SCAN predicts that Mo6TaTi in P4/mmm (+1% uniaxial strain along [100]) has a computed band gap of 0.00 eV. PBE0@PBE predicts that SiCO4 in C2 (at 5 GPa) has a computed band gap of 7.69 eV. TPSS gives a freestanding sheet of GePH6F a computed band gap of 4.31 eV. PBEsol predicts that BePbSSe in R3m has a computed band gap of 0.78 eV. HSE06@PBE predicts that ZnGaPS in R3m (-1% biaxial strain in the (0001) plane) has a computed band gap of 2.62 eV. Measurements on GaInCu2Te4 (alloy, I-42d) find a band gap of 1.27 eV (film, optical absorption). PBE0 gives GaInCu2Te4 in I-4 (-1.5% uniaxial strain along [001]) a computed band gap of 1.80 eV. PBEsol predicts that Si3Ge5 in Pmm2 (+0.75% biaxial strain in the (100) plane) (remark: doubtful: the gap is so narrow that the bands may be crossed or inverted) has a computed band gap of 0.12 eV. PBEsol gives Zr3HfS8 in I-42m a computed band gap of 0.89 eV. Measurements on SiC (F-43m) find a band gap of 2.2 eV (β (cubic, diamond-type)). GW (G0W0@PBE) predicts that 3C-SiC in F-43m has a computed band gap of 2.25 eV. revPBE predicts that TiTaGeSi3 in C2 has a computed band gap of 0.00 eV. GW (G0W0@PBE) gives FeMgSrH6 in F-43m (on the lattice of CaMgFeH6) a computed band gap of 2.55 eV. revPBE gives Al5CuAg4 in P-6m2 (-2.25% uniaxial strain along [0001]) a computed band gap of 0.00 eV. PBEsol gives Si2CGe in Cm (-2% biaxial strain in the (001) plane) a computed band gap of 0.00 eV. LDA (VWN) predicts that InScO3 in R3c (+2.4% biaxial strain in the (0001) plane) has a computed band gap of 2.65 eV. In the lab, ZrSi2 (Cmcm) shows a band gap of 0 eV (metallic, no gap). revPBE gives ZrSi2 in Cmcm a computed band gap of 0.00 eV. In the lab, unstrained RuTe2 (Pa-3) shows a band gap of 0.39 eV (single crystal, optical absorption). PBE gives cubic ruthenium ditelluride (+3% biaxial strain in the (001) plane) (remark: doubtful: the gap is so narrow that the bands may be crossed or inverted) a computed band gap of 0.13 eV.